First-principles data

| Formula | Space group | System | observed | Method | Result |
|---|---|---|---|---|---|
| BeClF | No. 33 | - | - | HSE06 | calculated band gap E_g 8.0 eV |
| Mg(ClO4)2 | No. 12 | - | - | HSE06 | calculated smallest direct gap 7.92 eV |
| CsSbCl6 | No. 166 | - | - | r2SCAN | magnetization M 0.0 μ_B/atom |
| Cs5Ni2B3O10 | No. 3 | - | - | r²SCAN+U | maximum local magnetic moment 0.77 μ_B; saturation magnetic polarisation J_s 0.00 T; energy of the lowest non-ferromagnetic order relative to the ferromagnetic state -6 meV per magnetic atom |
| KF | Fm-3m | - | band gap = 11.0 eV (NaCl structure, approximate value) | DD-r²SCANH | calculated band gap E_g 12.2 eV |
| Cs2PtPo2 | No. 36 | - | - | r²SCAN+rVV10 | magnetization M 0.0 μ_B/atom |
| ZrVN | No. 129 | - | - | PBE | average volume per atom 13 Å^3/atom |
| NaLiFe2Cl6 | No. 31 | - | - | r2SCAN | calculated band gap E_g 1.1 eV |
| AcCoO3 | No. 221 | - | - | r²SCAN+U | calculated density 9.19 g/cc; decomposition energy (negative if stable) -63 meV/atom |
| Ca3Ag2Al7 | No. 166 | - | - | r2SCAN | calculated band gap E_g 0.0 eV |
| Rb2HgNiF6 | No. 225 | - | - | r2SCAN | average volume per atom 16 Å^3/atom |
| Na7Re2N7 | No. 1 | - | - | r2SCAN | magnetization M 0.0 μ_B/atom |
| TaFeB | No. 189 | non-spin-polarized | - | r2SCAN | compression modulus 309 GPa |
| NaBeAlP2 | No. 10 | - | - | HSE06 | average volume per atom 18 Å^3/atom |
| Na5Sm2NbO8 | No. 12 | - | - | HSE06 | average volume per atom 14 Å^3/atom |
| MgMn4ZnAs4 | No. 121 | - | - | r2SCAN | formation energy per atom -0.4 eV per atom |
| Bi4Ge3Te9 | No. 166 | - | - | r²SCAN+rVV10 | magnetization M 0.0 μ_B/atom |
| MoNiP8 | No. 163 | - | - | r2SCAN | formation energy per atom -0.3 eV per atom |
| CdCN2 | No. 166 | - | volume = 13.10 Å³/atom (diffraction) | r²SCAN+rVV10 | average volume per atom 13 Å^3/atom |
| CrS | No. 194 | - | volume = 14.81 Å³/atom (diffraction) | r2SCAN | average volume per atom 16 Å^3/atom |
| PbBe4O5 | No. 113 | - | - | r²SCAN+rVV10 | average volume per atom 9 Å^3/atom |
| ZrRh6Si4 | P-6m2 | - | - | r2SCAN | average volume per atom 14 Å^3/atom |
| TlRu2O4(PO4) | No. 5 | - | - | r2SCAN | energy of the lowest non-ferromagnetic order relative to the ferromagnetic state -182 meV per magnetic atom |
| TiAs2O7 | No. 15 | - | volume = 12.46 Å³/atom (298 K, diffraction) | r2SCAN | average volume per atom 13 Å^3/atom |
| Nb5Si2B | No. 46 | - | - | PBE | magnetization M 0.0 μ_B/atom |
| Ca3N2 | No. 139 | - | - | r2SCAN | magnetization M 0.1 μ_B/atom |
| hexagonal GaS | - | - | electronic permittivity = 5.3 (hexagonal, along c) | r2SCAN | electronic part of the relative permittivity at the r²SCAN level 5.86 |
| 2H-CuScO2 | P63/mmc | - | volume = 12.79 Å³/atom (250 K, diffraction) | PBE | average volume per atom 13 Å^3/atom |
| Ba5PdPb2 | Fmmm | - | - | r2SCAN | calculated density 6.00 g/cc; decomposition energy (negative if stable) 72 meV/atom; atomisation energy per atom 3.12 eV per atom; density of states at the Fermi energy 0.58 per eV per atom |
| BeSiF6 | No. 148 | - | - | HSE06 | calculated band gap E_g 10.9 eV |
| Ba2ScUO6 | No. 225 | - | - | PBE | calculated density 6.93 g/cc; decomposition energy (negative if stable) -61 meV/atom; atomisation energy per atom 6.54 eV per atom |
| YCoO3 | Pnma | - | - | r²SCAN+U | calculated density 6.35 g/cc |